Compound  Symmetry  Case  Method  Remark  Result  experiment
Al3LuO9Sc2  P3m1  -  DFT-PBEsol  -  formation energy from the elements -3.1 eV atom⁻¹  -
Co3Pd2Si5  P4/mmm  -  DFT-r2SCAN  -  formation energy from the elements -0.2 eV atom⁻¹  -
Au8InSn2  C2/m  -1.5% isotropic strain within the (001) plane  HISS  -  density of electronic states g(E) within roughly 0.4 eV on either side of the Fermi level 0.264 states/eV per atom  -
Ge4Ir5Ni2  P3m1  -  DFT-r2SCAN  -  theoretical density 14.24 g/cm^3; average nearest-neighbor distance 2.479 Å; a-axis lattice constant 4.041 Å; c-axis lattice parameter 11.28 Å; average Ir-site bond length (first coordination sphere) 2.762 Å  -
CoCu2Ni3  P-3m1  -  DFT-HSE06  doubtful  V/N 12 A^3/atom  -
GeO2 (germanium(IV) oxide)  Pbca  -  DD-r2SCANH  -  computed minimum direct band gap 5.131 eV  GeO2 (rutile, P42/mnm): band gap = 4.68 eV (10 K, optical absorption)
Cs2GeMgS4  I-42m  -  DFT-PBEsol  -  hole conductivity effective mass (directional harmonic mean) 0.819 m_0; GH 12.11 GPa; Young's modulus E in the Hill approximation 31.34 GPa; C11 44.20 GPa; C12 10.61 GPa  -
Pt2Ta  Fd-3m  -  OFR2  -  V/N 16 A^3/atom  Pt2Ta (Cmcm): volume = 15.90 Å³/atom (diffraction)
Y3PdNiCuGa3  P-6  -  AM05  doubtful: it includes the strain energy of another functional's geometry  formation energy from the elements -0.7 eV atom⁻¹  -
Sr3NiN2O  P4/mmm  +1.5% biaxial strain in the (001) plane  DFT-r2SCAN  -  hole conductivity effective mass (directional harmonic mean) 0.976 m_0; largest on-site spin moment 1.070 μB; strain energy 3.778 meV/atom; average in-plane normal stress (+ tensile, − compressive) 2.333 GPa  -
HfLa2Pt4Sc2Zr  C222  -  DFT-HSE06  -  formation energy from the elements -1.1 eV atom⁻¹  -
HfIn5Ir  P4/mmm  -  DFT-HSE06  -  V/N 22 A^3/atom  -